Formula; Space group; System; Functional; Remark; Volume [Å^3/atom]; experiment
tungsten hemiboride; I4/mcm; -; HSE12s; -; 12.1; volume 12.26 Å³/atom (diffraction)
Mg2CdO3; P-3m1; at 2 GPa; r²SCAN+rVV10; -; 10.3; -
CoNiRu₄; P4/mmm; -; DFT-PBEsol; -; 12.4; -
ScMnNi2; P4/mmm; -; SevenNet-0 (machine-learned potential); doubtful: it relaxed to a cell whose proportions differ from the given one's by over 8%; 14.0; -